First-principles data

[BLYP] Pd2AuInSn [P3m1]: atomic volume = 22 A^3/atom
[DFT (PBEsol)] rhenium boride (ReB₂) [#166]: atomic volume = 9 A^3/atom; vs measured: ReB2 (P63/mmc): volume = 9.08 Å³/atom (diffraction)
[DFT (PBEsol)] cadmium telluride (CdTe), pressurized to 4 GPa: atomic volume = 32 A^3/atom; vs measured: CdTe (F-43m) at ambient pressure: volume = 34.01 Å³/atom (diffraction)
[DFT (PBEsol)] rock-salt NaF: atomic volume = 13 A^3/atom; vs measured: volume = 12.49 Å³/atom (341 K, diffraction)
[DFT (PBE)] HfGeN2 [P-6m2]: atomic volume = 13 A^3/atom
[PET-OMAD-S (machine-learned potential)] CaYGeH [#187]: atomic volume = 22 A^3/atom
[PBE+D3(BJ)] antifluorite Rb₂S [#225]: atomic volume = 38 A^3/atom; vs measured: volume = 37.31 Å³/atom (diffraction)
[PBEsol+D3(BJ)] magnesite (MgCO3) [R-3c]: atomic volume = 9 A^3/atom; vs measured: volume = 9.30 Å³/atom (diffraction)
[DFT (PBEsol)] sudburyite (PdSb): atomic volume = 20 A^3/atom; vs measured: volume = 20.10 Å³/atom (diffraction)
[DFT-LDA] gold antimonide (AuSb₂) [#205], pressurized to 8 GPa: atomic volume = 23 A^3/atom; vs measured: AuSb2 (Pa-3) at ambient pressure: volume = 24.60 Å³/atom (diffraction)
[WC] galena (PbS) [#225]: atomic volume = 26 A^3/atom; vs measured: volume = 25.91 Å³/atom (150 K, diffraction)
[DFT (PBEsol)] Ca4Se3S [Pm-3m]: atomic volume = 25 A^3/atom
[DFT (PBEsol)] Na₄I₃F [#221]: atomic volume = 30 A^3/atom
[DFT-LDA] Pb2CdS3 [P-3m1]: atomic volume = 23 A^3/atom
[DFT (PBEsol)] α-Ti [#194], -2.4% biaxial strain parallel to (0001): atomic volume = 16 A^3/atom; vs measured: unstrained Ti (P63/mmc): volume = 17.64 Å³/atom (diffraction)
[PET-OMAD-S (machine-learned potential)] SiSn [#186], +1.5% biaxial strain parallel to (0001): atomic volume = 27 A^3/atom
[DFT (PBEsol)] bcc Ba, pressurized to 1.5 GPa: atomic volume = 51 A^3/atom; vs measured: Ba (Im-3m) at ambient pressure: volume = 63.44 Å³/atom (300 K, diffraction)
[r2SCAN meta-GGA] Li2O [Fm-3m]: atomic volume = 8 A^3/atom; vs measured: volume = 8.18 Å³/atom (diffraction)
[DFT (PBEsol)] lutetium titanium nitride (Lu₃TiN₄) [#221]: atomic volume = 12 A^3/atom
[DFT (PBE)] gallium aluminum arsenide (Ga₂AlAs₃) [#119]: atomic volume = 24 A^3/atom
[SCAN] Mg-Au compound MgAu [#129]: atomic volume = 18 A^3/atom; vs measured: MgAu (Pm-3m): volume = 17.31 Å³/atom (diffraction)
[DFT (PBEsol)] hcp Hf [P63/mmc], at 1.5 GPa: atomic volume = 21 A^3/atom; vs measured: Hf (P63/mmc) at ambient pressure: volume = 22.38 Å³/atom (diffraction)
[PET-OMat-S (machine-learned potential)] lanthanum sulfide (La₂S₃) [#164]: atomic volume = 27 A^3/atom; vs measured: La2S3 (Pnma): volume = 25.78 Å³/atom (diffraction)
[DFT (PBEsol)] Ni3Si [Pm-3m]: atomic volume = 10 A^3/atom